DFT results

BiSn3Sr3 in Cmcm by r2SCAN+rVV10 → calculated band gap 0.0 eV
GaRbH4 in I41/amd by HSE06 → calculated band gap 5.5 eV
orthorhombic perovskite GaPrO3 by HSE06 (remark: 4f levels left out) → calculated band gap 5.5 eV
WOSBr in C2 by HSE06 → calculated band gap 1.6 eV
SrCaS4 in I422 by HSE06+D3 → calculated band gap 2.2 eV
Ba(N3)I in P4/nmm by HSE06 → calculated band gap 4.8 eV
HfInS2 in R-3m by r2SCAN+rVV10 → calculated band gap 0.0 eV
Sn2PdOsTa2 in P-4m2 by HSE06 → calculated band gap 0.7 eV
ZrSb2 in P4/nmm, no spin by r²SCAN → calculated band gap 0.0 eV
GaLiCl4 in P21/c by HSE06 → calculated band gap 6.0 eV
MoOCl4 in P-1 by HSE06 → calculated band gap 2.4 eV
CsP in P212121 by r2SCAN+rVV10 → calculated band gap 1.1 eV
K3AsO4 in Pnma by HSE06 → calculated band gap 5.4 eV
TaTlO3 in Pm-3m by r2SCAN+rVV10 → calculated band gap 0.9 eV
Ru3La4 in I-43d by r²SCAN → calculated band gap 0.0 eV
Hg2SnF6 in P-1 by HSE06 → calculated band gap 3.4 eV
AgI2 in C2/m by r2SCAN+rVV10 → calculated band gap 1.2 eV
CuBaTeF in P4/nmm by HSE06 → calculated band gap 1.9 eV [observed: band gap 2.3 eV (P4/nmm, 298 K, bulk)]
MgMoAs2 in P63/mmc by HSE06 with spin-orbit coupling → calculated band gap 0.4 eV
RaPdH3 in I4/mmm by HSE06 → calculated band gap 0.6 eV
PdSeO3 in P21/m by HSE06+D3 → calculated band gap 3.1 eV [observed: PdSeO3 (P21/m): optical gap 2.71 eV (nanostructure, 2 layers, UV-vis absorption)]
Y2SiCl2 in P63mc by HSE06 → calculated band gap 0.3 eV
In13N3 in P3m1 by r2SCAN+rVV10 → calculated band gap 0.0 eV
BeCaSiO4 in I-4 by DD-r2SCANH → calculated band gap 9.5 eV
ScSrSiH in P-6m2 by HSE06 → calculated band gap 0.3 eV
SnBrF in Cmcm by HSE06 → calculated band gap 2.7 eV
Mg2Ca5F12 in P-1 by r²SCAN → calculated band gap 2.7 eV
wurtzite ZnTe in P63mc by DD-RSH-CAM with spin-orbit coupling → calculated band gap 2.5 eV [observed: ZnTe (P63mc): band gap 2.3 eV (nanostructure, micro-photoluminescence of single nanowires at room temperature)]
Zn4LiAs3 in Ibca by HSE06 → calculated band gap 0.0 eV
HgPb2I6 in P-1 by r2SCAN+rVV10 → calculated band gap 1.8 eV
NaCoC4O4 in P-43m by HSE06 → calculated band gap 5.4 eV
BiAlB2S6 in P1 by HSE06 → calculated band gap 2.7 eV